compound & space group & system & measured & theory & average volume per atom [Å3/atom] \\
\hline
CaScSbS & P4/nmm & - & - & r²SCAN & 24 \\
YMgAuO3 & P2_1/m & - & - & r²SCAN & 14 \\
MgZn4Te5 & R3m & - & - & HSE06+D3 & 28 \\
CaLa3Mn2TiNbO12 & P21 & - & - & r2SCAN+U & 13 \\
ScPdB & Pmmm & - & - & r²SCAN & 13 \\
Tc5RuSb & P21/m & - & - & r²SCAN & 16 \\
Fe2Ni2PdAs4 & P4/mmm & - & - & r2SCAN+rVV10 & 15 \\
CuCoO(AsO4) & P-1 & - & - & r2SCAN+U+rVV10 & 11 \\
Ca3WInAs5 & Cm & - & - & r²SCAN & 25 \\
BiSnGeO5 & C2/c & - & - & r2SCAN+rVV10 & 14 \\
Ti5W3In2 & Cmmm & - & - & r²SCAN & 17 \\
ilmenite-type AgSbO3 & - & - & AgSbO3 (Fd-3m): volume = 13.44 Å³/atom (298 K, diffraction) & r2SCAN+rVV10 & 14 \\
YZrIrO6 & Pca2_1 & - & - & r²SCAN & 12 \\
Sc2SnTe5 & Cm & non-spin-polarized & - & r2SCAN+rVV10 & 31 \\
Ti3VRu8Ge4 & Pm-3m & - & - & r²SCAN & 14 \\
Rh4SnTe3 & P63/mmc & - & - & r²SCAN & 20 \\
Cu3Si & I4/mmm & non-spin-polarized & - & r²SCAN & 12 \\
Rh4TcO8 & R-3m & - & - & r²SCAN & 12 \\
Mn2CoNi2 & C2/m & - & - & r²SCAN & 12 \\
YCu3O3 & Im-3 & - & - & r²SCAN & 13 \\
LiMgSc5V2N8 & P3m1 & - & - & r²SCAN & 11 \\
NiGa3O3 & P63/m & - & - & r²SCAN & 13 \\
W3Ge2 & C2/m & - & - & r²SCAN & 15 \\
Cr3Zn2N & P4_132 & - & - & r²SCAN & 12 \\